[SOGGA] Ba3MgO4 (Cmmm): mean atomic volume = 18.0 Å^3/atom
[LDA] orthorhombic Sn4GePb3 (Pmm2, #25): D(E) averaged from about 0.2 eV below to about 0.2 eV above E_F = 0.226 states/eV per atom
[PBEsol] tetragonal Ba2LaO3F (P4/nmm, #129): direction-averaged hole mass m_h (harmonic mean) = 1.288 mₑ
[EAM (force field)] tetragonal intermetallic Zr8Pt2AgAu (I4/mmm, #139): modulus of rigidity (Hill average) = 23.60 GPa, aggregate Young's modulus Y (VRH) = 66.43 GPa, highest zone-center phonon frequency of the computed cell = 181.7 1/cm, enthalpy of mixing ΔH_mix from the P4/mmm end members Zr4PtAg and Zr4PtAu = -1.897 meV atom⁻¹, Poisson's ratio (Hill) = 0.407, longitudinal wave speed c_L in a polycrystal = 4.047 km/s
[PET-OMat-S (machine-learned potential)] cubic intermetallic Pt7Mg (Fm-3m, #225): mean atomic volume = 15.6 Å^3/atom
[PET-MAD-S 1.6 (machine-learned potential)] tetragonal Ga2AlPAs2 (I-4m2, #119): modulus of rigidity (Hill average) = 42.57 GPa, aggregate Young's modulus Y (VRH) = 106.0 GPa, c11 = 134.9 GPa, c12 = 23.02 GPa, c13 = 50.12 GPa, c33 = 108.9 GPa
[LDA] CuCrO2 (Cmcm), +3% uniaxial strain along [100], other dimensions held: magnetization M = 0.00 μ_B/atom
[HSE06] tetragonal LiO (lithium oxide) (P42/mnm, #136), external pressure of 3 GPa: computed direct gap E_g,dir = 5.870 eV; vs measured: LiO (P63/mmc) at ambient pressure: optical gap 3.0 eV (powder, 295 K, UV/Vis diffuse reflectance)
[TASK] monoclinic Be2Pb2P3Sb (C2, #5): D(E) averaged from about 0.2 eV below to about 0.2 eV above E_F = 0.038 states/eV per atom
[SOGGA11] rhombohedral AgAlF6 (silver aluminum fluoride) (R-3, #148): mean atomic volume = 14.8 Å^3/atom
[bond-order (force field)] zinc-blende CdSe (F-43m, #216), (110) in-plane biaxial strain of +2%: mean atomic volume = 28.2 Å^3/atom; vs measured: unstrained CdSe (P63mc): volume 28.05 Å³/atom (diffraction)
[r²SCAN+D3(BJ)] trigonal Sc3Al2GaN6 (scandium aluminum gallium nitride) (P3m1, #156): lowest optical phonon frequency at Γ (imaginary shown as negative) = 79.30 1/cm, mean electronic dielectric constant ε_∞ = 5.592, mean long-wavelength refractive index = 2.365, birefringence n_∥ − n_⊥ relative to the optic axis = -0.025
[MACE-MPA-0 (machine-learned potential)] tetragonal intermetallic Sr2AuAl7 (P-4m2, #115) (remark: without LO-TO splitting): top zone-centre optical mode = 321 1/cm
[DD-RSH-CAM] orthorhombic AgAlS2 (silver aluminum sulfide) (Pna21, #33), external pressure of 2 GPa: computed bandgap energy = 4.10 eV; vs measured: AgAlS2 (I-42d) at ambient pressure: band gap 3.13 eV (single crystal, room-temperature gap)
[GFN1-xTB (tight binding)] tetragonal Si3C (P-4m2, #115): mean atomic volume = 16.0 Å^3/atom
[HSE06] tetragonal Na2GeN2 (I4/mmm, #139), under biaxial strain of +1.5% in the (100) plane, other dimensions fixed: lowest optical phonon frequency at Γ (imaginary shown as negative) = 99.68 1/cm
[r²SCAN] cubic intermetallic Pt4Al7Sn (P-43m, #215): ρ = 8.486 g/cm^3, mean nearest-neighbour distance = 2.563 Å, lattice parameter a = 5.971 Å, average distance d_avg from Sn to the 4 nearest atoms = 2.655 Å, average distance d_avg from Al to the 4 nearest atoms = 2.576 Å
[r²SCAN] hexagonal VSi2, under uniaxial strain of +1.2% in the [11-20] direction: mean atomic volume = 12.6 Å^3/atom; vs measured: unstrained VSi2 (P6422): volume 12.82 Å³/atom (diffraction)
[rVV10] triclinic I8Br3Cl (P1, #1) (remark: doubtful): direction-averaged hole mass m_h (harmonic mean) = 0.751 mₑ
[HSE06] orthorhombic Mg3ZnO4 (magnesium zinc oxide) (Pmmm, #47), external pressure of 4 GPa: computed direct gap E_g,dir = 5.538 eV
[r²SCAN] FeMn4Ge3 (P4/mmm): D(E) averaged from about 0.2 eV below to about 0.2 eV above E_F = 0.498 states/eV per atom, spin polarisation near the Fermi level = -12.87 %, largest atomic spin magnetic moment = 3.539 μ_B
[LDA] Ir3Au (Cmmm), on the lattice of Pt3Au (remark: doubtful): average Fermi velocity = 3.271 10⁵ m/s
[PBEsol] triclinic Cd2SnPbPSb3 (P1, #1): D(E) averaged from about 0.2 eV below to about 0.2 eV above E_F = 0.068 states/eV per atom
[SevenNet-l3i5 (machine-learned potential)] rhombohedral SrPdBi2O6 (strontium palladium bismuth oxide) (R3, #146): mean atomic volume = 15.7 Å^3/atom
[r²SCAN] trigonal Hf4In2CO (P-3m1, #164), fixed Ti4In2CO cell: D(E) averaged from about 0.2 eV below to about 0.2 eV above E_F = 0.386 states/eV per atom
[PET-OMat-S (machine-learned potential)] orthorhombic intermetallic CoSnPb (Ima2, #46): incompressibility = 74 GPa
[PBEsol] In7P2As4Sb (R3m): lowest optical phonon frequency at Γ (imaginary shown as negative) = 22.85 1/cm, direction-averaged lattice contribution to the thermal conductivity at 300 K = 10.29 W m⁻¹ K⁻¹, κ_ph(300 K) perpendicular to the c axis = 11.08 W m⁻¹ K⁻¹, phonon thermal conductivity along the c-axis at 300 K = 8.718 W m⁻¹ K⁻¹, average κ_L at 300 K (isotopically pure) = 10.32 W m⁻¹ K⁻¹
[PBEsol] Ca2Ag6AlGa3 (P-6m2): lowest optical phonon frequency at Γ (imaginary shown as negative) = 47.14 1/cm
[PET-OMat-S (machine-learned potential)] monoclinic SrCaO4 (strontium calcium oxide) (C2, #5), under biaxial strain of +3% in the (001) plane, other dimensions fixed (remark: without LO-TO splitting): top zone-centre optical mode = 812 1/cm
[PBEsol] cubic Ga4AsBi3 (P-43m, #215): D(E) averaged from about 0.2 eV below to about 0.2 eV above E_F = 0.084 states/eV per atom, modulus of rigidity (Hill average) = 22.84 GPa, aggregate Young's modulus Y (VRH) = 58.88 GPa, c11 = 68.39 GPa, c12 = 35.47 GPa, c44 = 28.46 GPa
[r²SCAN] cubic intermetallic NbAlCo4 (F-43m, #216) (remark: doubtful; without LO-TO splitting): top zone-centre optical mode = 367 1/cm
[PBEsol] trigonal Na2LaAgI6 (sodium lanthanum silver iodide) (P-3m1, #164): mean atomic volume = 56.8 Å^3/atom